First-principles data

When Rh<sub>2</sub>Mo (P6<sub>3</sub>/mmc, no. 194) is calculated with HSE06, the ΔE<sub>f</sub> is -0.09 eV atom⁻¹.
We ran HSE06 on Sc6Li2CdGa3 (Immm) and found that its ΔE<sub>f</sub> is -0.43 eV atom⁻¹.
We ran HSE06 on ordered CdGeP<sub>1.5</sub>As<sub>0.5</sub> (C2, no. 5) and found that its ΔE<sub>f</sub> is -0.16 eV atom⁻¹.
We ran SCAN on LiTaRuPb (F-43m) and found that its ΔE<sub>f</sub> is -0.15 eV atom⁻¹.
When HgCd<sub>2</sub>O<sub>3</sub> (R-3m, no. 166) is calculated with mBEEF (remark: doubtful: it includes the strain energy of another functional's geometry), the ΔE<sub>f</sub> is -0.94 eV atom⁻¹.
When Rb2TlInTe2 (Pm) is calculated with PBEsol, the ΔE<sub>f</sub> is -0.56 eV atom⁻¹.
When InCuS2 (I-42d) is measured, the formation enthalpy is -222 kJ/mol, or -0.574 eV per atom (give or take 0.034, from 902 to 1,110 K, by Knudsen-cell mass spectrometry). We ran PET-OMat-S+D3(BJ) (machine-learned potential) on InCuS<sub>2</sub> (R3m, no. 160) and found that its ΔE<sub>f</sub> is -0.49 eV atom⁻¹.
We ran r²SCAN on BiMgRb (P4/nmm, no. 129) and found that its ΔE<sub>f</sub> is -0.62 eV atom⁻¹.
When ordered Cd<sub>0.2</sub>Hg<sub>0.4</sub>Zn<sub>0.4</sub>Se (I-4m2, no. 119) is calculated with vdW-DF2 (remark: doubtful: it includes the strain energy of another functional's geometry), the ΔE<sub>f</sub> is -0.34 eV atom⁻¹.
We ran PBEsol on NbLaPb<sub>2</sub>O<sub>6</sub> (I4/m, no. 87) and found that its ΔE<sub>f</sub> is -2.23 eV atom⁻¹.
When Ba<sub>4</sub>N<sub>2</sub>FBr (R-3m, no. 166) is calculated with HSE06, the ΔE<sub>f</sub> is -1.54 eV atom⁻¹.
We ran vdW-DF2 on HfSn<sub>2</sub>O<sub>4</sub> (P4<sub>2</sub>/mbc, no. 135) (remark: doubtful: it includes the strain energy of another functional's geometry) and found that its ΔE<sub>f</sub> is -2.51 eV atom⁻¹.
When Nb<sub>2</sub>Ba<sub>2</sub>Se<sub>2</sub>OF<sub>2</sub> (I4/mmm, no. 139) is calculated with PBEsol, the ΔE<sub>f</sub> is -2.27 eV atom⁻¹.
Experiment gives La2Se3 (I-43d) a formation enthalpy of -1.93 eV/atom (298 K). We ran N12 on La2Se3 (Pnma) and found that its ΔE<sub>f</sub> is -1.95 eV atom⁻¹.
We ran PBEsol on Al<sub>3</sub>AgSc<sub>4</sub> (I4/mmm, no. 139) and found that its ΔE<sub>f</sub> is -0.42 eV atom⁻¹.
When Ge2Si3 (Cm) is calculated with HSE06, the ΔE<sub>f</sub> is 0.01 eV atom⁻¹.
We ran WC on BiSr<sub>3</sub>Br<sub>3</sub> (Pm-3m, no. 221) and found that its ΔE<sub>f</sub> is -1.80 eV atom⁻¹.
When ZnAuRhZr (I-4m2, no. 119) is calculated with TM (remark: doubtful: it includes the strain energy of another functional's geometry), the ΔE<sub>f</sub> is -0.55 eV atom⁻¹.
We ran r2SCAN+D3(BJ) on NbW2S4 (C2/m) and found that its ΔE<sub>f</sub> is -0.83 eV atom⁻¹.
When CsTl2InCl6 (R3) is calculated with optB88-vdW (remark: doubtful: it includes the strain energy of another functional's geometry), the ΔE<sub>f</sub> is -1.44 eV atom⁻¹.
When ordered GaP<sub>0.5</sub>As<sub>0.5</sub> (R-3m, no. 166) is calculated with optB86b-vdW (remark: doubtful: it includes the strain energy of another functional's geometry), the ΔE<sub>f</sub> is -0.21 eV atom⁻¹.
When K3InCl6 (R-3) is calculated with HSE06, the ΔE<sub>f</sub> is -1.79 eV atom⁻¹.
When PtZnCaGe<sub>2</sub> (I-4m2, no. 119) is calculated with optB86b-vdW, the ΔE<sub>f</sub> is -0.57 eV atom⁻¹.
We ran MS0 on Ge<sub>7</sub>SSe<sub>5</sub>Te (R3m, no. 160) (remark: doubtful: it includes the strain energy of another functional's geometry) and found that its ΔE<sub>f</sub> is -0.12 eV atom⁻¹.
We ran AM05 on ordered BeZn<sub>2</sub>Se<sub>2</sub>S<sub>0.5</sub>Te<sub>0.5</sub> (P1, no. 1) (remark: doubtful: it includes the strain energy of another functional's geometry) and found that its ΔE<sub>f</sub> is -0.61 eV atom⁻¹.
We ran HSE06 on WVCN (Pmn2<sub>1</sub>, no. 31) (remark: doubtful: it includes the strain energy of another functional's geometry) and found that its ΔE<sub>f</sub> is -0.65 eV atom⁻¹.
We ran PET-OMat-S (machine-learned potential) on ordered Zn<sub>0.25</sub>Cd<sub>0.25</sub>Hg<sub>0.5</sub>Se<sub>0.25</sub>Te<sub>0.75</sub> (Pmm2, no. 25) and found that its ΔE<sub>f</sub> is -0.32 eV atom⁻¹.
We ran optPBE-vdW on SrBa<sub>2</sub>NP (P4/mmm, no. 123) and found that its ΔE<sub>f</sub> is -0.82 eV atom⁻¹.
We ran HSE06+D3(BJ) on ordered AuSI<sub>0.75</sub>Br<sub>0.25</sub> (P1, no. 1) and found that its ΔE<sub>f</sub> is -0.17 eV atom⁻¹.
When TiWSi<sub>3</sub>C<sub>5</sub> (P3m1, no. 156) is calculated with optB88-vdW, the ΔE<sub>f</sub> is 0.00 eV atom⁻¹.
We ran HSE06 on Pt<sub>2</sub>SiGe<sub>2</sub> (Cm, no. 8) and found that its ΔE<sub>f</sub> is -0.31 eV atom⁻¹.
When ZrYN<sub>2</sub> (R-3m, no. 166) is calculated with PBEsol, the ΔE<sub>f</sub> is -1.93 eV atom⁻¹.